formula; symmetry; system; measured; method; remark; result
Rb4CuAu3O8; No. 8; -; -; DFT-r2SCAN; doubtful; hole mass (harmonic mean over directions) 2.242 m_e
Bi2WO6; C2/m; -; Bi2WO6 (Pca21): formation enthalpy = -1441 kJ/mol (oxide-melt solution calorimetry); DFT-PBEsol; -; formation energy -1.8 eV per atom
fergusonite YNbO4; -; Nb-site Ni, 1 in 4; undoped YNbO4 (monoclinic fergusonite, C2/c): band gap = 4.55 eV (powder, UV-vis diffuse reflectance); r²SCAN+rVV10; -; "computed widest gap near the Fermi level 1.983 eV; computed gap between filled and empty levels 0.303 eV"
In3Te; No. 62; -; -; WC; -; density of states within about 0.4 eV of the Fermi level 0.371 states/eV per atom
Cd4ZnS3Se2(010); No. 8; 6.2 Å film; -; HSE03; -; computed band gap 2.5 eV
Ca2SiTe2Se2; No. 65; -; -; PET-OMat-S (machine-learned potential); -; formation energy -0.9 eV per atom
Co3B(100); No. 62; 10.2 Å film; -; DFT-PBEsol; -; work function 4.8 eV
Pb4SnSe2Te3; Imm2; -; -; r²SCAN+rVV10; doubtful: it includes the strain energy of another functional's geometry; formation energy -0.5 eV per atom
BaLaAlS4; No. 11; Al-site Si, 1 in 4; -; DFT-HSE06; -; "computed widest gap near the Fermi level 2.551 eV; computed gap between filled and empty levels 0.000 eV"
Zn4S2SeTe; No. 156; neutral missing Zn atom (site 1 of 8), 48-atom cell, from the pure elements; -; DFT (LDA); doubtful: it includes the strain energy of another functional's geometry; formation energy 2.2 eV
RuAl3; P42/mnm; -; -; DFT-PBEsol; doubtful: the gap is so narrow that the bands may be crossed or inverted; computed band gap 0.0 eV
ordered Zr0.5Ti0.5S2; No. 2; -; -; r²SCAN+D3(BJ); -; computed band gap 0.6 eV
chalcopyrite AgInSe2; -; Ag-site Lu, 1 in 8; undoped AgInSe2 (chalcopyrite, I-42d): band gap = 1.22 eV (13 K, optical absorption); DFT-HSE06; -; "computed widest gap near the Fermi level 0.826 eV; computed gap between filled and empty levels 0.000 eV"
Ba3Sr3SnPb2Ge3; No. 5; -; -; DFT-HSE06; doubtful: it includes the strain energy of another functional's geometry; energy of mixing from BaSrSnGe and BaSrPbGe in the Amm2 structure 0.240 meV/atom
Cs2OsCl5Br(100); No. 107; 7.3 Å film; -; DFT-PBEsol; -; "density of states within about 0.2 eV of the Fermi level 0.764 states/eV per atom; spin polarisation near the Fermi level -99.99 %; largest spin moment on one atom 1.210 μB"
Nb5Ga3; -; film, in (101) orientation,, about 11 Å thick; -; DFT-PBEsol; -; work function 4.1 eV
Co3CuS8; No. 148; S-site Te (next to 3 Co and 1 S), 1 in 16; -; PBEsol+DMFT; -; "largest lasting moment of a d shell in the paramagnet 0.639 μB; largest instantaneous moment of a d shell 1.485 μB"
wurtz-kesterite Li2CoSnS4; -; -; -; DFT-HSE06; -; "lattice constant a 6.383 Å; lattice constant b 6.740 Å; lattice constant c 10.21 Å"
Ru2NiGeSi2(110); No. 123; 4.2 Å film; -; MACE-MPA-0 (machine-learned potential); -; surface energy 1.2 J/m²
Ti3GaCN; P-3m1; Ge substituting for Ga, 1 in 8; -; DFT-HSE06; -; density of states within about 0.4 eV of the Fermi level 0.312 states/eV per atom
AlVO4; C2/m; -; -; BEEF-vdW; doubtful; mean electron effective mass 3.11 electron masses
Ca2Ag6Zn(0001); No. 164; 12.1 Å film; -; r²SCAN+D3(BJ)-ATM; -; surface energy 0.9 J/m²
AgGa6; No. 123; -; -; EV93; -; density of states within about 0.4 eV of the Fermi level 0.359 states/eV per atom
SnHgS2; P3m1; Br substituting for S (site 1 of 2), 1 in 18; -; vdW-DF3-opt2; doubtful: it includes the strain energy of another functional's geometry; substitution energy -0.1 eV